compound & symmetry & system & experiment & method & result \\
\hline
ZnNiF$_{5}$ (zinc nickel fluoride) & C2, monoclinic & - & - & r2SCAN+U & E$_{f}$ -2.13 eV atom⁻¹ \\
WOsSi$_{3}$ (tungsten osmium silicide) & I4mm, tetragonal & NSP calculation & - & DFT (r2SCAN) & average volume per atom 13.2 Å³ per atom \\
Cr$_{5}$F$_{13}$ (chromium fluoride) & P2$_{1}$/m, monoclinic & - & - & r2SCAN+U & average volume per atom 12.4 Å³ per atom \\
shandite Rh3Sn2S2 & R-3m & - & - & DFT (r2SCAN) & largest atomic magnetic moment 0.15 μB; volume magnetization μ$_{0M}$ 0.05 T; magnitude of the spin polarization at the Fermi level 5 %; energy of the lowest non-ferromagnetic order relative to the ferromagnetic state 3 meV per magnetic atom \\
Ni$_{3}$HgPbS$_{2}$ (nickel mercury lead sulfide) & R-3m, rhombohedral & - & - & DFT (r2SCAN) & ρ 8.84 g/cm³; decomposition energy (negative if stable) -15 meV/atom; cohesive energy per atom 3.67 eV atom⁻¹; density of states at the Fermi level 0.26 per eV per atom \\
AgMgAlF6 & P42/mmc & - & - & hybrid DFT (HSE06) & computed energy gap 5.18 eV \\
Rb$_{2}$PtBr$_{6}$ (rubidium platinum bromide) & P6$_{3}$mc, hexagonal & - & - & r2SCAN+rVV10 & E$_{f}$ -1.17 eV atom⁻¹ \\
RbPbSb (rubidium lead antimonide) & P-4m2, tetragonal & - & - & hybrid DFT (HSE06) & computed energy gap 0.68 eV \\
LaPtSi (lanthanum platinum silicide) & I4$_{1}$md, tetragonal & - & - & DFT (PBE) & net magnetization 0.00 Bohr magnetons per atom \\
KNbO$_{3}$ (potassium niobium oxide) & R3m, rhombohedral & - & KNbO3 (distorted perovskite, Amm2): density = 4.62 g/cm³ & DFT (r2SCAN) & ρ 2.15 g/cm³; decomposition energy (negative if stable) 795 meV/atom; cohesive energy per atom 5.14 eV atom⁻¹ \\
NaFeOSe & Pna21 & - & - & DFT (r2SCAN) & ρ 3.72 g/cm³; decomposition energy (negative if stable) -5 meV/atom; cohesive energy per atom 4.08 eV atom⁻¹ \\
Ta$_{2}$RhB$_{2}$ (tantalum rhodium boride) & P4/mbm, tetragonal & - & - & DFT (PBE) & net magnetization 0.00 Bohr magnetons per atom \\
V$_{5}$Si$_{3}$ (vanadium silicide) & I4/mcm, tetragonal & - & volume = 13.21 Å³/atom (diffraction) & DFT (PBE) & average volume per atom 13.1 Å³ per atom \\
Ac$_{2}$NiTcO$_{6}$ (actinium nickel technetium oxide) & P4/mmm, tetragonal & - & - & r2SCAN+U & net magnetization 0.00 Bohr magnetons per atom \\
CdAuI3 & Fddd & - & - & DFT (PBE) & ρ 2.05 g/cm³; decomposition energy (negative if stable) 18 meV/atom; cohesive energy per atom 1.93 eV atom⁻¹ \\
SrY$_{2}$TiO$_{6}$ (strontium yttrium titanium oxide) & P2$_{1}$, monoclinic & - & - & r2SCANh & computed energy gap 4.75 eV \\
V$_{2}$MnBaAg$_{2}$O$_{8}$ & P-3, trigonal & - & volume = 13.95 Å³/atom (diffraction) & r2SCAN+U & average volume per atom 13.9 Å³ per atom \\
Na2AgBiO4 & P21/m & - & - & DFT (r2SCAN) & computed energy gap 0.29 eV \\
K$_{2}$C$_{3}$O$_{4}$F$_{6}$ & Cm, monoclinic & - & - & PBE0 & net magnetization 0.00 Bohr magnetons per atom \\
Gd-Ga compound GdGa$_{6}$ & P4/nbm, tetragonal & - & - & DFT (r2SCAN) & largest atomic magnetic moment 7.13 μB; volume magnetization μ$_{0M}$ 0.00 T; magnitude of the spin polarization at the Fermi level 0.0 %; energy of the lowest non-ferromagnetic order relative to the ferromagnetic state -12 meV per magnetic atom \\
KHSO$_{4}$ & P2$_{1}$/m, monoclinic & - & - & hybrid DFT (HSE06) & computed energy gap 7.52 eV \\
Ba-Rh compound Ba$_{7}$Rh$_{13}$ & P-3m1, trigonal & - & - & DFT (r2SCAN) & E$_{f}$ -0.09 eV atom⁻¹ \\
CuMn$_{2}$Ge$_{2}$O$_{10}$H$_{4}$ & P2$_{1}$/c, monoclinic & - & - & PBE0 & net magnetization 0.00 Bohr magnetons per atom \\
Li$_{2}$BeH$_{4}$ (lithium beryllium hydride) & P2$_{1}$/c, monoclinic & - & - & DD-RSH-CAM & computed energy gap 7.36 eV \\
ReGaSi (rhenium gallium silicide) & P4/nmm, tetragonal & - & - & DFT (r2SCAN) & E$_{f}$ -0.33 eV atom⁻¹ \\
Ni$_{2}$MnSi (nickel manganese silicide) & I4/mmm, tetragonal & - & - & DFT (r2SCAN) & computed energy gap 0.00 eV \\
K10O(O2)4 & C2/m & - & - & DFT (PBE) & E$_{f}$ -1.04 eV atom⁻¹ \\
Hf$_{5}$Nb$_{3}$Te$_{4}$ (hafnium niobium telluride) & P4mm, tetragonal & - & - & r2SCAN+D4 & net magnetization 0.00 Bohr magnetons per atom \\
TiVOsSi (titanium vanadium osmium silicide) & F-43m, cubic & - & - & DFT (PBE) & net magnetization 0.00 Bohr magnetons per atom \\
ordered TiNI$_{0.5}$Cl$_{0.5}$ & Pmm2, orthorhombic & - & - & hybrid DFT (HSE06) & computed minimum vertical gap between the valence and conduction bands 0.36 eV \\
TlPdF$_{3}$ (thallium palladium fluoride) & Pm-3m, cubic & - & - & hybrid DFT (HSE06) & computed minimum vertical gap between the valence and conduction bands 3.60 eV \\
MnAs$_{2}$O$_{6}$ & C2/c, monoclinic & - & - & r2SCAN+U & ρ 4.08 g/cm³ \\